DFT results

| compound | space group | case | method | result | experimental value |
|---|---|---|---|---|---|
| KLu2NbO6 | C2/m | - | MACE-MPA-0 (machine-learned potential) | lowest optical phonon at the zone centre (negative if imaginary) 18.88 cm⁻¹ | - |
| RbKPdBr4 | Pmmm | - | PET-MAD-S 1.6 (machine-learned potential) | lowest optical phonon at the zone centre (negative if imaginary) 52.26 cm⁻¹ | - |
| B7NP6 | I-4m2 | -2.4% uniaxial strain along [001] | DFT-PBEsol | lowest optical phonon at the zone centre (negative if imaginary) 83.76 cm⁻¹ | - |
| Na2BaSrP2 | P-4m2 | - | HISS | lowest optical phonon at the zone centre (negative if imaginary) 67.56 cm⁻¹ | - |
| argutite (GeO2) | - | - | DFT-PBEsol | lowest optical phonon at the zone centre (negative if imaginary) 148.4 cm⁻¹; mean electronic relative permittivity 4.465; long-wavelength refractive index (mean over directions) 2.113; birefringence (extraordinary less ordinary index) 0.072 | electronic permittivity 4.4 (along c), refractive index 2.05 (tetragonal, rutile); GeO2 (hexagonal, P3121): size of the birefringence 0.04 |
| Cd3HgZn2Te6 | Cm | +1% biaxial strain in the (100) plane | PET-MAD-S 1.6 (machine-learned potential) | lowest optical phonon at the zone centre (negative if imaginary) 25.25 cm⁻¹ | - |
| Ti3Ir2Pt | P4/mmm | +2.4% biaxial strain in the (001) plane | PET-OMAD-S (machine-learned potential) | lowest optical phonon at the zone centre (negative if imaginary) 56.38 cm⁻¹ | - |
| RbMgP | P4/nmm | - | DFT-r2SCAN | lowest optical phonon at the zone centre (negative if imaginary) 74.01 cm⁻¹; mean lattice thermal conductivity at 300 K 3.752 W/(m K); lattice thermal conductivity across the c axis at 300 K 4.951 W/(m K); lattice thermal conductivity along the c axis at 300 K 1.354 W/(m K); mean lattice thermal conductivity at 300 K with a single isotope of each element 3.804 W/(m K) | - |
| SrPbC4N4S4 | C2 | on the lattice of BaPbC4N4S4 | DFT-r2SCAN | lowest optical phonon at the zone centre (negative if imaginary) 23.05 cm⁻¹ | - |
| SrIn4Bi2 | C2/m | on the lattice of BaIn4Bi2 | DFT-r2SCAN | lowest optical phonon at the zone centre (negative if imaginary) 22.09 cm⁻¹ | - |
| MgCuP | P-62m | - | PET-OMAD-S (machine-learned potential) | lowest optical phonon at the zone centre (negative if imaginary) 83.73 cm⁻¹ | - |
| WGe2 | I4/mmm | - | PET-OMat-S (machine-learned potential) | lowest optical phonon at the zone centre (negative if imaginary) 154.7 cm⁻¹ | - |
| RuIn2 | P4/mmm | - | MACE-MPA-0 (machine-learned potential) | lowest optical phonon at the zone centre (negative if imaginary) 81.02 cm⁻¹ | - |
| SnGe | Imm2 | +3.38% shear strain between [010] and [100] | DFT-PBEsol | lowest optical phonon at the zone centre (negative if imaginary) 31.55 cm⁻¹ | - |
| Rh2ZnAl | Fm-3m | +2% uniaxial strain along [001], other dimensions held | DFT-r2SCAN | lowest optical phonon at the zone centre (negative if imaginary) 187.4 cm⁻¹ | - |
| Ba2Ag3Ga | Pmm2 | - | DFT-HSE06 | lowest optical phonon at the zone centre (negative if imaginary) 59.66 cm⁻¹ | - |